Simulation summary

Formula, Symmetry, Case, measured, Method, Remark, Result
BiFeO3, R3m, -, BiFeO3 (R3c): ordered moment = 3.75 μB (for Fe), HSE06 hybrid DFT, -, maximum local spin moment 3.997 Bohr magnetons
AlBi2FeO6, No. 146, -, -, DFT (PBEsol), not the ground state, maximum local spin moment 3.950 Bohr magnetons
Ca5Mn4O15Ti, No. 25, -, -, r2SCAN meta-GGA, -, maximum local spin moment 2.780 Bohr magnetons
trirutile O6Ta2V, -, FM, -, r2SCAN0, -, maximum local spin moment 2.512 Bohr magnetons
brannerite-type CuO6V2, No. 12, -, "CuO6V2 (triclinic, P-1): ordered moment = 0.72 μB (for Cu, 0 K, powder neutron diffraction with NMR extrapolation)", LAK, not the ground state, maximum local spin moment 0.709 Bohr magnetons
I6O18Tl2V, No. 2, -, -, r2SCAN meta-GGA, -, maximum local spin moment 0.990 Bohr magnetons
Fe2HfO6Pb, No. 146, -, -, TPSS, -, maximum local spin moment 3.771 Bohr magnetons
Ag2F7MnV, No. 74, -, -, r2SCAN meta-GGA, -, maximum local spin moment 4.600 Bohr magnetons
AgMn2O4Tl, No. 194, -, -, PBE+U, -, maximum local spin moment 4.030 Bohr magnetons
Sr2RuSnO6, I4/m, +1% uniaxial strain along [001], -, r2SCAN meta-GGA, -, maximum local spin moment 1.156 Bohr magnetons
CoLa4LiO8, No. 65, -, -, PBE+U, -, maximum local spin moment 1.830 Bohr magnetons
Ag2GaTe4V, No. 82, uniaxial strain ε = +3% along [001], -, DFT (PBE), -, maximum local spin moment 1.784 Bohr magnetons
Y12Ni6In, Im-3, -, -, DFT (PBE), -, maximum local spin moment 0.000 Bohr magnetons
Ca2MnO8Ti2, No. 12, under biaxial strain of +2% in the (001) plane, -, r2SCANh, -, maximum local spin moment 2.561 Bohr magnetons
KLaO6Ru2, No. 123, sheared by +6.75% between the [100] and [001] axes, -, SCAN, doubtful, maximum local spin moment 0.001 Bohr magnetons
Pb2CrTaO6, Fm-3m, -, -, PBE+U, -, maximum local spin moment 2.870 Bohr magnetons
Cr4MnO10, No. 12, -, -, r2SCAN meta-GGA, -, maximum local spin moment 3.290 Bohr magnetons
EuOs4Pb12, No. 204, -, -, PBE+U, -, maximum local spin moment 6.770 Bohr magnetons
CrFeV2O8, C2/m, -, -, PBE+U, -, maximum local spin moment 4.300 Bohr magnetons
AlBi2MnO6, No. 38, -, -, r2SCAN meta-GGA, -, maximum local spin moment 3.740 Bohr magnetons
MnO6Sr2Zr, No. 123, -, -, HSE06 hybrid DFT, not the ground state, maximum local spin moment 2.630 Bohr magnetons
Li2VOF3, P41, -, -, PBE+U, -, maximum local spin moment 1.930 Bohr magnetons
F18Ni7Sr2, No. 2, -, -, PBE+U, -, maximum local spin moment 1.830 Bohr magnetons
Bi2I2MnP2, No. 166, under biaxial strain of -1.5% in the (0001) plane, -, rev-vdW-DF2, -, maximum local spin moment 4.028 Bohr magnetons; E_strain 3.464 meV/atom; mean in-plane stress σ∥ (positive = tensile) -1.282 GPa